Compound; Symmetry; Case; observed; Functional; Mean atomic volume [Å3/atom]
Sr2HfTiO6; I4/m, No. 87; -1.5% isotropic strain within the (001) plane; -; DFT (PBEsol); 12.4
KAg3Se2; C2/m, No. 12; -1.5% isotropic strain within the (010) plane; unstrained KAg3Se2 (C2/m): volume 23.98 Å³/atom (diffraction); r2SCAN meta-GGA; 23.7
GaB3N2P2; Pmm2; -; -; rVV10; 14.0
TaMo3N2; C2/m; -; -; DFT-LDA; 11.9
LaPt2Zn; P6_3/mmc, No. 194; -; -; MACE-MPA-0 (machine-learned potential); 19.4
SiAs2O7; P6_3/m, No. 176; -; -; MACE-MPA-0 (machine-learned potential); 13.6
BaPCl; Cc, No. 9; -1% isotropic strain within the (001) plane; -; DFT (PBEsol); 29.2
SnSiN2O; Cc, No. 9; -; -; r2SCAN meta-GGA; 14.9